We ran r2SCAN meta-GGA on Si4C3Ge (Amm2) (+1.6% uniaxial strain along [010]) and found that its longest distance from Ge to its first shell of neighbours is 2.229 Å and its mean transverse strain is -0.374 %.
When Zr₂CN (P4/mmm) (under uniaxial strain of -3% in the [001] direction) is calculated with r2SCAN meta-GGA, the calculated band gap is 0.0 eV.
We ran DFT (PBEsol) on fcc lanthanum (Fm3̄m) and found that its volume is 33 Å³/atom. Experiment gives it a volume of 37.13 Å³/atom (diffraction).
We ran RPBE on Sn₂NiAg₅ (Pmm2) (under uniaxial strain of +2.4% in the [001] direction) and found that its volume is 19 Å³/atom.
We ran DFT (PBE) on Hf₄Co₄Si₇ (I4/mmm) ((001)-plane biaxial strain: -2%) and found that its density of states within about 0.4 eV of the Fermi level is 0.470 states/eV per atom, its energy relative to the unstrained cell is 16.10 meV/atom and its mean in-plane stress, positive in tension is -9.395 GPa.
When BaB6 (Pm-3m) (+1.5% biaxial strain in the (111) plane) is calculated with DFT (PBEsol), the calculated band gap is 0.0 eV.
We ran DFT (PBE) on Ga₂Nb₃Ti₃ (Pmm2) (remark: doubtful: it includes the strain energy of another functional's geometry) and found that its formation energy is -0.2 eV/atom.
When copper(II) hexafluorotitanate (CuTiF₆) (P1̄) (using the CuSnF₆ cell parameters) is calculated with DFT (PBEsol), the largest spin moment on one atom is 0.742 μB.
We ran PET-OMAD-S+D3(BJ) (machine-learned potential) on Al₂In₂As₂SbP (Pm) ((100)-plane biaxial strain: -2%) and found that its energy relative to the unstrained cell is 5.201 meV/atom and its mean in-plane stress, positive in tension is -1.668 GPa.
We ran PET-OMat-S (machine-learned potential) on ordered CdSe₀.₂₅S₀.₇₅ (P4̄3m) and found that its longitudinal speed of sound in a polycrystal is 3.917 km/s, its transverse speed of sound in a polycrystal is 1.902 km/s and its elastic Debye temperature is 211.9 K.
When hcp Rh (P63/mmc) (+1% uniaxial strain along [0001], other dimensions held) is calculated with r2SCAN meta-GGA (remark: doubtful), the mean Fermi velocity is 3.903 10⁵ m/s.
When InSc₂N₃ (I4/mmm) is calculated with DFT-LDA, the volume is 11 Å³/atom.